AlGaNAs in P3m1, biaxially strained by +2% in the (0001) plane by PBEsol => density of states within about 0.2 eV of the Fermi energy 0.131 states/eV per atom, energy difference ΔE with respect to the unstrained lattice 7.090 meV per atom, direction-averaged in-plane stress σ_ip (positive for tension) 3.283 GPa
NiAs-type PtBi in P63/mmc by PBEsol => ρ_calc 14.84 g cm⁻³, mean nearest-neighbour distance 2.804 Å, length of lattice vector a 4.366 Å, length of lattice vector c 5.480 Å, average distance from the Bi site to its 6 nearest neighbors 2.869 Å; vs measured: a = 4.31, c = 5.49 Å (NiAs type)
NbTaN₂ in Pmm2, 6 GPa by PBEsol => calculated E_gap 0.00 eV
NiCo₃Si₈ in Pm3̄m, 4 GPa by r2SCAN => density of states within about 0.4 eV of the Fermi energy 0.271 states/eV per atom
silver indium selenide in R3̄m, +2.4% [11̄00] uniaxial strain by optB88-vdW => calculated E_gap 0.00 eV; vs measured: unstrained AgInSe2 (I-42d): band gap = 1.2 eV
Mg₆Se₅Te in P3m1 by SevenNet-0 (machine-learned potential) (remark: without LO-TO splitting) => top zone-centre optical mode 291 1/cm
AlTi₂Y₃O₉ in P3̄m1 by MACE-MPA-0 (machine-learned potential) (remark: without LO-TO splitting) => top zone-centre optical mode 802 1/cm
Mn₁₂Er₂P₇ in P6̄ by PBE => formation energy -0.71 eV/atom
MnPtPdNi in Pmmm, +3.6% shear strain between [001] and [100] by LDA => density of states within about 0.2 eV of the Fermi energy 1.095 states/eV per atom, Fermi-surface average of v_F 2.819 10⁵ m/s, spin polarization around the Fermi energy 19.00 %, largest local spin magnetic moment μ_spin 3.293 μ_B
Nb2Mo2CN3 in P2/m, +1% uniaxial strain along [010] by PBE => density of states within about 0.2 eV of the Fermi energy 0.276 states/eV per atom, energy difference ΔE with respect to the unstrained lattice 1.555 meV per atom, σ (uniaxial, tension positive) 4.957 GPa
GeSb₂S₄, two-dimensional crystal, biaxially strained in plane by -0.5% by PBEsol => energy difference ΔE with respect to the unstrained lattice 0.439 meV per atom
TiNb2N3 in P-3m1, on the lattice of ZrNb2N3 by PBEsol => mean nearest-neighbour distance 2.203 Å, average distance from the Ti site to its 6 nearest neighbors 2.176 Å
Sr₃P₂As₄I₄ in P3m1 by PBE => formation energy -0.38 eV/atom
InAuCs₂I₆ in P4/mmm by LDA (remark: doubtful: it includes the strain energy of another functional's geometry) => formation energy -1.09 eV/atom
GaInSc₂Cd₂O₈ in C2/m, biaxially strained by -3% in the (010) plane by SCAN => calculated E_gap 2.18 eV
SnTi₂SiO₈ in Pmmm, 8 GPa by vdW-DF-C09 => calculated E_gap 1.24 eV
ScAlO3 in R32, at 2 GPa by revPBE => average volume per atom 10.4 Å^3/atom; vs measured: ScAlO3 (Pnma) at ambient pressure: volume = 9.30 Å³/atom (293 K, diffraction)
Pt8GeSi7 in Pm, +2.4% biaxial strain in the (001) plane by PBE => maximum first-shell bond length around silicon 2.970 Å, strain along the (001) plane normal -2.128 %
AlGa₃As₄ in I4̄2m, +3% [100] uniaxial strain by PBEsol => length of lattice vector c 11.27 Å, ρ_calc 4.779 g cm⁻³, mean nearest-neighbour distance 2.471 Å, shortest As nearest-neighbour distance 2.469 Å, maximum first-shell bond length around arsenic 2.476 Å, mean transverse normal strain -0.920 %
SnGe9 in R3m by PBEsol => formation energy 0.03 eV/atom
MoW₂Ta₂ in Fmm2, -2.4% [001] uniaxial strain by EAM (force field) => average volume per atom 16.4 Å^3/atom
HfZrN₂ in P6̄m2 by MACE-MPA-0 (machine-learned potential) => formation energy -1.75 eV/atom
MgCuRbF₄ in P4/mmm by SevenNet-0 (machine-learned potential) => average volume per atom 16.7 Å^3/atom
AlGaN₂ in P3m1, biaxially strained by -1.5% in the (112̄0) plane by r2SCAN => electron effective mass m* 0.25 m_e
Y3PbC in Pm-3m by r2SCAN => density of states within about 0.2 eV of the Fermi energy 0.451 states/eV per atom
B3 aluminum arsenide, biaxially strained by -4.5% in the (110) plane by LDA => calculated E_gap 0.57 eV; vs measured: unstrained AlAs (cubic, F-43m): band gap = 2.16 eV (indirect)
MoWO₆ in Fm3̄m, biaxially strained by -1.2% in the (001) plane by PBE => energy difference ΔE with respect to the unstrained lattice 6.205 meV per atom, direction-averaged in-plane stress σ_ip (positive for tension) -7.632 GPa
CuSbSe2 in P4mm by rev-vdW-DF2 => calculated E_gap 0.00 eV; vs measured: CuSbSe2 (phase not stated): band gap = 1.1 eV (approximate)
ZnNa₂Ge in Cmcm by WC (remark: doubtful) => density of states within about 0.2 eV of the Fermi energy 0.087 states/eV per atom
ZnPbSe₂ in R3m, 1.5 GPa by PBEsol => volume change -3.674 %
Ta₂Nb₂AsBi₃ in C2, biaxially strained by +2% in the (001) plane by LDA (remark: doubtful) => energy difference ΔE with respect to the unstrained lattice 15.09 meV per atom
β-GaSe in P63/mmc by PBE+D3(BJ) => length of lattice vector a 3.768 Å, length of lattice vector c 15.96 Å, ρ_calc 5.034 g cm⁻³, mean nearest-neighbour distance 2.459 Å; vs measured: a = 3.755 Å (β (GaS type), β assignment uncertain), density = 5.03 g/cm³ (hexagonal)